Computed values

We ran PET-MAD-S 1.6 (machine-learned potential) on In6SbAs2P3 in P31m, No. 157 (under biaxial strain of +1% in the (0001) plane) (remark: without LO-TO splitting) and found that its highest zone-center phonon is 299 cm⁻¹.
When Y5GaN6 in P-6m2, No. 187 is calculated with MACE-MPA-0+D3(BJ) (machine-learned potential) (remark: without LO-TO splitting), the highest zone-center phonon is 625 cm⁻¹.
We ran PBE on HfSiO4 in Cmmm, No. 65 (ε = +1.5% along [001], all other strain components zero) (remark: without LO-TO splitting) and found that its highest zone-center phonon is 817 cm⁻¹. As measured, unstrained HfSiO4 (I41/amd) has a highest zone-centre phonon of 1022 cm⁻¹ (powder, Raman spectroscopy).
We ran PBEsol on α-CsCl in Pm-3m, No. 221 (at a pressure of 1 GPa) (remark: without LO-TO splitting) and found that its highest zone-center phonon is 108 cm⁻¹. As measured, CsCl (Pm-3m) has a highest zone-centre phonon of 101 cm⁻¹ (film, far-infrared transmission).
We ran revPBE+D3(BJ) on InAlPAs in P3m1 (-1.6% biaxial strain in the (0001) plane) (remark: without LO-TO splitting) and found that its highest zone-center phonon is 417 cm⁻¹.
When RbYCdN2 in P-4m2, No. 115 is calculated with PET-MAD-S 1.6 (machine-learned potential) (remark: without LO-TO splitting), the highest zone-center phonon is 409 cm⁻¹.
When CdHgZnSe3 in P3m1 is calculated with PBE+D3(BJ) (remark: without LO-TO splitting), the highest zone-center phonon is 218 cm⁻¹.
We ran SevenNet-0 (machine-learned potential) on YScN2 in P4/mmm, No. 123 (-1% [110] uniaxial strain) (remark: without LO-TO splitting) and found that its highest zone-center phonon is 495 cm⁻¹.
When D03 Fe3Ga is calculated with PW91 (remark: without LO-TO splitting), the highest zone-center phonon is 270 cm⁻¹.
When Cd4ZnS5 in Imm2 is calculated with PET-MAD-S 1.6 (machine-learned potential) (remark: without LO-TO splitting), the highest zone-center phonon is 311 cm⁻¹.
We ran GFN1-xTB (tight binding) on InAl2As3 in P3m1, No. 156 (ε = +2.4% along [0001], all other strain components zero) (remark: without LO-TO splitting) and found that its highest zone-center phonon is 337 cm⁻¹.
When a sheet of Sb2Se2Te is calculated with MACE-MPA-0 (machine-learned potential) (remark: without LO-TO splitting), the highest zone-center phonon is 197 cm⁻¹.
When CdZnO2 in P-4m2, No. 115 (under biaxial strain of -2.4% in the (001) plane) is calculated with PET-MAD-S 1.6 (machine-learned potential) (remark: without LO-TO splitting), the highest zone-center phonon is 524 cm⁻¹.
When Hg4S3Se in P3m1 is calculated with r2SCAN (remark: without LO-TO splitting), the highest zone-center phonon is 274 cm⁻¹.
When HfZrGe2O8 in I-4m2 (-4.5% biaxial strain in the (001) plane) is calculated with PBEsol (remark: without LO-TO splitting), the highest zone-center phonon is 975 cm⁻¹.
When 4H-GeC (under biaxial strain of -2% in the (0001) plane) is calculated with MACE-MPA-0 (machine-learned potential) (remark: without LO-TO splitting), the highest zone-center phonon is 703 cm⁻¹.